DFT results

With PBEsol, we obtain for La2Hf2O5Se2 [I4/mmm] a cell volume per atom of 18.0 Å³ per atom.

With PBEsol, we obtain for CoGaB2O6 [No. 148] (FM) a highest spin moment of any atom of 2.940 μB.

With HSE06+D3(BJ), we obtain for TiPt2Se3Te3 [P31m] (remark: doubtful: it includes the strain energy of another functional's geometry) a heat of formation of -0.56 eV per atom.

Calculations on Ca4Bi2O [No. 139] ([100] axis strained by +1.5%, remaining dimensions unchanged) with PBEsol yield a m_e* of 0.20 m_e.

Calculations on Pd5CuCd4 [No. 123] (+3% uniaxial strain parallel to [110]) with r2SCAN yield a cell volume per atom of 16.4 Å³ per atom.

With HSE03, we obtain for ordered Sn0.5Si0.3Ge0.2 [No. 8] a mean density of states in a window of roughly ±0.2 eV centred on E_F of 0.019 states/eV per atom.

Calculations on Mn7Sn [No. 225] with PET-OMat-S (machine-learned potential) yield a lowest zone-centre optic mode frequency (negative when imaginary) of 94.91 cm^-1.

With PBEsol, we obtain for Li14P2N6O3 [No. 147] ((0001) plane strained biaxially by -2.4%) a m_e* of 0.70 m_e.

Calculations on NbSn2S6 [C2/m] with rVV10 yield a B_0 of 37 GPa.

With PBEsol, we obtain for CsLiOsO4 [I-4] a cell volume per atom of 21.0 Å³ per atom.

Calculations on AuScTe2 [I-42d] with r2SCAN yield a cell volume per atom of 33.1 Å³ per atom.

Calculations on SbNO2F6 [No. 65] with rev-vdW-DF2 (remark: doubtful) yield a m_e* of 7.66 m_e.

Calculations on BaMnAs2 [No. 139] (at p = 1.5 GPa) with HSE06 yield a magnetic moment of 0.00 μ_B/atom.

With DD-RSH-CAM, we obtain for C4H12Cl2CoN20 [No. 104] (at p = 4 GPa) a calculated bandgap energy of 6.37 eV.

With MS-B86bl, we obtain for Nb2Ta4Mo3 [No. 164] a mean density of states in a window of roughly ±0.2 eV centred on E_F of 0.889 states/eV per atom.

Calculations on SrPd4O8 [R-3m] (+1.5% biaxial strain in the (0001) plane) with r2SCAN yield a strain component in the direction normal to (0001) of -1.743 %.

Calculations on ordered AlAs0.75Sb0.25 [No. 160] (-2% uniaxial strain parallel to [0001]) with N12 yield a cell volume per atom of 23.5 Å³ per atom.

Calculations on In3Ga4AlAs8 [No. 6] ((010) plane strained biaxially by +2%) with r²SCAN+rVV10 yield a calculated bandgap energy of 0.00 eV.

Calculations on HfPdMn [No. 107] with PBEsol (remark: not the ground state; without LO-TO splitting) yield a highest Γ-point phonon frequency of 210 cm^-1.

Calculations on VOCl3 [No. 39] with LDA yield a calculated lowest direct bandgap of 2.514 eV.

With MGGAC, we obtain for Ti2PdCuGa4 [No. 38] a mean density of states in a window of roughly ±0.2 eV centred on E_F of 0.511 states/eV per atom.

Experiment gives C6H4BCl3N2Se (C2/m) a volume of 14.43 Å³/atom (296 K, diffraction). With r²SCAN+D3(BJ), we obtain for C6H4BCl3N2Se [No. 12] a cell volume per atom of 14.2 Å³ per atom.

Calculations on UCo2Ni2In [No. 44] with r2SCAN yield a cell length a of 4.812 Å, a cell parameter along the b axis of 4.952 Å, a c-axis length of 6.930 Å, a theoretical density of 11.83 g/cm^3 and an average nearest-neighbor distance of 2.549 Å.

Calculations on Pd8Al [No. 139] with EAM (force field) yield a lowest zone-centre optic mode frequency (negative when imaginary) of 104.0 cm^-1.

Calculations on Li4Sr4As3P [No. 6] (at p = 3 GPa) with PBEsol+D3(BJ) yield an orientationally averaged effective hole mass (harmonic average) of 0.305 m_e.

With PBEsol, we obtain for FeCo10Ni [Pmm2] (at 5 GPa) a cell volume per atom of 10.2 Å³ per atom.

As measured, unstrained Li2RhGa (F-43m) has a volume of 13.72 Å³/atom (diffraction). With LDA, we obtain for Li2RhGa [No. 216] ((001) plane strained biaxially by +2.4%) a cell volume per atom of 12.8 Å³ per atom.

Calculations on AuC6F5 [No. 63] with rev-vdW-DF2 yield a median energy of optical excitations of 4.968 eV.

Calculations on FeIr2 [No. 164] (ferromagnetic alignment) with PBEsol yield a magnetic moment of 0.74 μ_B/atom.

With GW (G₀W₀@HSE06), we obtain for B4P3As [No. 121] (-1% uniaxial strain parallel to [001]) a calculated bandgap energy of 1.97 eV.

With r²SCAN-L, we obtain for Pb7Sn2 [No. 162] (remark: doubtful) a mean density of states in a window of roughly ±0.2 eV centred on E_F of 0.443 states/eV per atom.

With PBEsol, we obtain for KTlCl4 [I41/a] (+3% biaxial strain in the (100) plane) a strain-induced change in total energy of 2.221 meV atom⁻¹ and a mean in-plane stress σ_∥ (positive = tensile) of 0.434 GPa.